Simulation summary

rhombohedral KTiPCl [R3m, rhombohedral]
functional: TPSS
remark: doubtful
near-Fermi-level density of states (DOS, window half-width ≈ 0.2 eV): 0.396 states/eV per atom
spin polarization around the Fermi energy: 95.86 %

tetragonal LiCu₂Al₂ [P4/nmm, tetragonal]
functional: PBE+D3(BJ)
calculated energy gap: 0.00 eV

Fe2AsCl, sheet, +0.8% uniaxial strain along a shortest lattice vector
functional: PBEsol
net spin moment: 1.19 μ_B/atom

rhombohedral Zn₂AsI [R3m, rhombohedral]
functional: PBE+D3(BJ)
volume: 26.9 Å3/atom

tetragonal strontium iron niobate [P4/mmm, tetragonal], +4.5% biaxial strain in the (110) plane
functional: MACE-MPA-0 (machine-learned potential)
volume: 14.0 Å3/atom

trigonal Ga₃N₂P [P3m1, trigonal]
functional: PET-MAD-S 1.6 (machine-learned potential)
formation enthalpy: -0.39 eV per atom

cubic antimony [Pm-3m, cubic]
functional: PBEsol
near-Fermi-level density of states (DOS, window half-width ≈ 0.4 eV): 0.515 states/eV per atom

rhombohedral Si₇C₃Ge₄ [R3m, rhombohedral], -1% biaxial strain in the (0001) plane
functional: PET-OMat-S (machine-learned potential)
E(ε) − E(0): 1.387 meV/atom
average of the two in-plane principal stresses (tension taken as positive): -1.399 GPa

tetragonal sodium tetrafluoroaurate [I4/mcm, tetragonal]
functional: PBE+D3(BJ)
volume: 14.5 Å3/atom
measured: volume 13.90 Å³/atom (diffraction)

tetragonal Pb₂TeS [P4/mmm, tetragonal]
functional: PBE
volume: 31.6 Å3/atom

monoclinic TiTaAl₂ [C2/m, monoclinic], +1.5% uniaxial strain along [010]
functional: RPBE
near-Fermi-level density of states (DOS, window half-width ≈ 0.4 eV): 0.631 states/eV per atom

monoclinic SnGeS₂ [Cm, monoclinic], +1.5% biaxial strain in the (001) plane, other dimensions held
functional: LDA
remark: doubtful
smallest first-neighbour distance of sulfur: 2.539 angstrom

monoclinic In₆Te₇ [P2₁/m, monoclinic]
functional: PBEsol
volume: 30.2 Å3/atom

BaPbZr2O6 [Cmmm]
functional: GW (G0W0@PBE)
calculated energy gap: 4.05 eV

orthorhombic zinc germanium nitride [Ima2, orthorhombic]
functional: vdW-DF-cx
remark: doubtful: it includes the strain energy of another functional's geometry
formation enthalpy: 0.19 eV per atom

LiV2P2O8 [P21]
functional: PBE+U
formation enthalpy: -2.67 eV per atom

rhombohedral Al₄InN₅ [R-3m, rhombohedral]
functional: r²SCAN
direction-averaged hole mass mh (harmonic mean): 0.829 m_e

cubic STO, +2% biaxial strain in the (111) plane
functional: PBE+D2
volume: 12.4 Å3/atom
measured: unstrained SrTiO3 (Pm-3m): volume 11.91 Å³/atom (diffraction)

Zn2ClBr3, sheet
functional: PBEsol
calculated energy gap: 3.74 eV

CsPb4As3 [P4/mmm]
functional: PET-MAD-S 1.6 (machine-learned potential)
remark: doubtful: it relaxed to a cell whose proportions differ from the given one's by over 8%
formation enthalpy: -0.12 eV per atom

Ti3MoS8 [P-6m2]
functional: PBE
remark: doubtful
near-Fermi-level density of states (DOS, window half-width ≈ 0.4 eV): 0.266 states/eV per atom

cubic cerium metal [Fm-3m, cubic], started as fcc
functional: PET-OMat-S (machine-learned potential)
volume: 26.4 Å3/atom
measured: Ce (P63/mmc): volume 34.38 Å³/atom (diffraction)

monoclinic silicon dioxide [Cc, monoclinic]
functional: r²SCAN
smallest first-neighbour distance of silicon: 1.603 angstrom
distance from Si to its farthest first-shell neighbor: 1.616 angstrom

antimony sulfide, 2D sheet, +2.25% biaxial strain in its plane
functional: PBEsol
ionization potential: 5.46 eV

trigonal Sr₂TiMoTe₆ [P-3m1, trigonal]
functional: MACE-MPA-0 (machine-learned potential)
remark: doubtful: it relaxed to a cell whose proportions differ from the given one's by over 8%
formation enthalpy: -0.78 eV per atom

orthorhombic antimony(III) telluride [Pnma, orthorhombic], +3% biaxial strain in the (100) plane, other dimensions held
functional: PBE+D3(BJ)
E(ε) − E(0): 13.62 meV/atom
average of the two in-plane principal stresses (tension taken as positive): 2.112 GPa

Hg2BrI [I4mm], +3% biaxial strain in the (110) plane, other dimensions held
functional: r²SCAN
direction-averaged hole mass mh (harmonic mean): 1.225 m_e
E(ε) − E(0): 11.02 meV/atom
average of the two in-plane principal stresses (tension taken as positive): 1.525 GPa

cubic PtCoAl₂ [Fm-3m, cubic]
functional: SevenNet-0 (machine-learned potential)
formation enthalpy: -0.79 eV per atom

tetragonal AgAu₂N [P4/mmm, tetragonal], +0.5% biaxial strain in the (001) plane
functional: HSE06+D3(BJ)
calculated energy gap: 0.67 eV

trigonal Ga₂NP [P3m1, trigonal], at 2.5 GPa
functional: PBE
near-Fermi-level density of states (DOS, window half-width ≈ 0.2 eV): 0.078 states/eV per atom

orthorhombic Hf₂ZrVN₄ [Pmm2, orthorhombic], on the lattice of Hf2ZrTiN4
functional: PBEsol
near-Fermi-level density of states (DOS, window half-width ≈ 0.2 eV): 0.460 states/eV per atom

orthorhombic GeHf₃O₈ [Cmmm, orthorhombic]
functional: rev-vdW-DF2
volume: 11.7 Å3/atom